First-principles data

Calculations on orthorhombic Hf2Sb3Te (Pnnm) with r²SCAN+rVV10 yield a D_calc of 9.70 g/cm³, an energy relative to the most stable decomposition products of 112 meV per atom, an atomization energy per atom of 4.56 eV atom⁻¹ and a D(E_F) of 0.37 per eV per atom. Calculations on Sc3SiTe2 (R-3m) with r2SCAN meta-GGA yield a bulk modulus B of 70 GPa. Calculations on orthorhombic zirconium sulfide (Zr3S) (Cmcm) with r²SCAN+rVV10 yield a D_calc of 6.55 g/cm³, an energy relative to the most stable decomposition products of 24 meV per atom, an atomization energy per atom of 6.20 eV atom⁻¹ and a D(E_F) of 0.49 per eV per atom. With HSE06+D3, we obtain for trigonal Ge2Sb2Se5 (P-3m1) a mean atomic volume of 23.6 Å³/atom. Calculations on Ag8In7NbTe8Se8 (C2) with r²SCAN+rVV10 yield a mean atomic volume of 30.3 Å³/atom. Calculations on monoclinic bismuth sulphate (Bi2(SO4)3) (C2/c) with HSE06 hybrid DFT yield a calculated band gap of 6.02 eV. With band alignment in G0W0 (on r²SCAN's bands), we obtain for a (0 0 1) slab of tetragonal barium yttrium oxide (Ba3Y2O6) (I4/mmm) (remark: about 0.4 eV less on a face of like energy) an IP (G0W0, most stable surface) of 5.56 eV and an EA (G0W0) of 1.18 eV. Calculations on the (10-1) surface of Cu2CoO5 (C2/c) with PET-MAD, on structures that it relaxed and DFT didn't (remark: on (10−1)) yield an energy barrier for dissociating gaseous H2 on the surface from a machine learning force field (MLFF), with structures optimised by the same model of 0.00 eV. With the study of adsorption in BEEF-vdW (on RPBE's structures), we obtain for the (10-10) surface of CuRu2O6 (P321) a σ_BEEF-vdW(ΔE_ads(H)) of 0.16 eV, a σ_BEEF-vdW(ΔE_ads(S)) of 0.37 eV and a Bayesian error estimate (BEEF-vdW) for the difference in hydrogen and sulfur adsorption energies of 0.28 eV. With HSEsol, we obtain for cubic lead tin telluride (Pb15SnTe16) (Im-3m) a calculated band gap of 0.78 eV. Calculations on Fe2Al5 (C2/m) with r2SCAN meta-GGA yield a site magnetic moment (max.) of 1.28 Bohr magnetons, a J_s of 0.00 T, a magnitude of the spin polarisation of the Fermi-level density of states of 0.00 % and a FM stabilisation energy against the most favourable competing order of -46.8 meV per magnetic atom. Calculations on a V_C× center in monoclinic hafnium niobium carbide (HfNb5C6) (C2/m) with r2SCAN meta-GGA yield a neutral vacancy formation energy E_f for the highest-electronegativity element of 0.18 eV and a ΔM_tot per vacancy of 0.00 Bohr magnetons. Calculations on rhombohedral CdGa4As4S (R3m) with the study of doping limits (r²SCAN, against HSE06's band edges) yield an n-type doping limit below the conduction band minimum of -0.18 eV, a Fermi-level limit for hole doping, measured upward from the top of the valence band of -0.23 eV and a higher of the two doping limits, each measured into the gap from its band edge of -0.18 eV. Calculations on rhombohedral ordered Mg0.5Cd0.5O (R-3m) with HSE06 hybrid DFT yield an E_f of -1.86 eV atom⁻¹. Calculations on a (3 1 0) slab of cubic palladium sulfide (Pd3S4) (Fd-3m) with r2SCAN meta-GGA yield a work function Φ of 5.16 eV. Calculations on cubic intermetallic V6CoNi (Pm-3) with RPA on RPBE's orbitals, for r²SCAN's lowest face yield an E_surf (RPA) of 3.09 J m⁻². With the study of adsorption in HSE06+D4 (starting from r²SCAN's structures), we obtain for the (100) surface of Nb2NiAs (P21/m) an oxygen adsorption energy E_ads at the HSE06-D4 level of -1.83 eV. Calculations on Cu2SnSe2S (Cmc21) with r2SCAN meta-GGA yield an E_f of -0.35 eV atom⁻¹. Calculations on a (0 2 -1) slab of triclinic nickel platinum silicide (Ni7PtSi8) (P-1) (spin-restricted) with r2SCAN meta-GGA yield a work function Φ of 4.89 eV. Calculations on hexagonal barium thorium chloride (BaThCl6) (P-6) with r²SCAN+rVV10 yield a magnetic moment of 0.00 μ_B/atom. Calculations on orthorhombic strontium palladium oxide (Sr2PdO3) (Immm) with r²SCAN+rVV10 yield a mean atomic volume of 14.9 Å³/atom. Experiment gives Sr2PdO3 (Immm) a volume of 15.05 Å³/atom (diffraction). With r²SCAN+rVV10, we obtain for rhombohedral magnesium molybdenum oxide (Mg3MoO6) (R-3) a mean atomic volume of 10.7 Å³/atom. Calculations on rhombohedral indium(III) fluoride (InF3) (R-3c) (spin-restricted) with r²SCAN+rVV10 yield a D_calc of 5.11 g/cm³ and an atomization energy per atom of 4.16 eV atom⁻¹. As measured, InF3 (R-3c) has a cohesive energy of 4.31 eV per atom (heats of formation). As measured, InF3 (hexagonal, R-3c) has a density of 4.39 g/cm³ (298 K). With r2SCAN meta-GGA, we obtain for tetragonal intermetallic FePt2 (1 0 3) (I4/mmm) a surface energy γ of 1.84 J m⁻².